Calculated properties

Calculations on VNbTi2O8 (P1, No. 1) with optB88-vdW yield a calculated energy band gap of 0.0 eV.

Calculations on TaAlSr2O6 (P4/mcc, No. 124) with HSE06@PBE yield a calculated energy band gap of 4.6 eV.

With HSEsol, we obtain for ordered Sc0.5In0.5N (C2/m, No. 12) a calculated energy band gap of 2.6 eV.

Calculations on the (11-20) surface plane of 2H delafossite InCuO2 (6.6 Å film) with DFT (LDA) yield a calculated energy band gap of 0.4 eV.

Calculations on a 2D sheet of GaLiCl4 (C2/m, No. 12) (1 layer) with HSE06@PBE yield a calculated energy band gap of 4.7 eV.

Calculations on a 2D sheet of Sb2SeTe2 (R3m, No. 160) (3 layers) with PBE+D3(BJ) (remark: doubtful: the gap is so narrow that the bands may be crossed or inverted) yield a calculated energy band gap of 0.1 eV. Experimentally, bulk Sb2SeTe2 (alloy, R-3m) has a band gap of 0.38 eV (4.2 K, infrared transmission).

Calculations on a (10-10)-oriented slab of Fe2Cr (about 10 Å thick ({211} on the underlying cubic axes)) with WC yield a calculated energy band gap of 0.0 eV.

With DFT (PBE), we obtain for a 2D sheet of WCu2S2Se2 (Fmm2, No. 42) (1 layer) a calculated energy band gap of 1.5 eV.

With HSE06@PBE, we obtain for a 2D sheet of MoSeTe (P-3m1, No. 164) (1 layer) a calculated energy band gap of 1.8 eV.

Calculations on a 2D sheet of Mo2WS6 (Cm, No. 8) (1 layer) with hybrid DFT (HSE06) yield a calculated energy band gap of 2.2 eV.

With WC, we obtain for AuCoSi4 (R-3m, No. 166) a calculated energy band gap of 0.0 eV.

With DFT (LDA), we obtain for a sheet of Mo2Se3Te (Cm) (2 layers) a calculated energy band gap of 0.9 eV. When Mo2Se3Te (alloy, P63/mmc) is measured, the optical gap is 1.42 eV (1 layer, photoluminescence peak).

Calculations on the (1 0 0) surface plane of stishovite (SiO2) (10.6 Å film) with HSE06@PBE yield a calculated energy band gap of 6.5 eV. As measured, bulk SiO2 (P42/mnm) has an optical gap of 8.75 eV (single crystal, 290 K, optical absorption threshold).

Calculations on ScLaTe3 (P3m1, No. 156) with DFT (r2SCAN) yield a calculated energy band gap of 1.2 eV.

With LAK, we obtain for ordered Ge0.5Si0.5O2 (P21/c, No. 14) a calculated energy band gap of 4.1 eV.

Calculations on K2H4O2BrCl5 (P1, No. 1) with HSE06@PBE yield a calculated energy band gap of 3.8 eV.

Calculations on Al8InScY2N12 (Cm, No. 8) with hybrid DFT (HSE06) yield a calculated energy band gap of 4.0 eV.

Calculations on a 2D sheet of Ge3H (with F for the outermost H) with hybrid DFT (HSE06) yield a calculated energy band gap of 0.9 eV.

With DFT (r2SCAN), we obtain for the (010) surface of Li2CuO2 (Immm) (3.7 Å film) a calculated energy band gap of 1.1 eV.

Calculations on TiO2 (Pnma, No. 62) with DFT (PBE) yield a calculated energy band gap of 3.0 eV. Experimentally, TiO2 (anatase, I41/amd) has a band gap of 3.2 eV.

Calculations on a 2D sheet of HfSe3 with DFT (r2SCAN) yield a calculated energy band gap of 0.8 eV.

Calculations on cubic PbCsCl3 with r2SCAN+D3(BJ) yield a calculated energy band gap of 2.5 eV.

With HSE06@PBE, we obtain for the (0001) surface plane of Y2O3 (R-3c, No. 167) (7.6 Å film) a calculated energy band gap of 4.1 eV. Experimentally, bulk Y2O3 (Ia-3) has a band gap of 5.6 eV (approximate).

Calculations on LiNaSi4N6 (Cm, No. 8) with PBE0 yield a calculated energy band gap of 6.8 eV.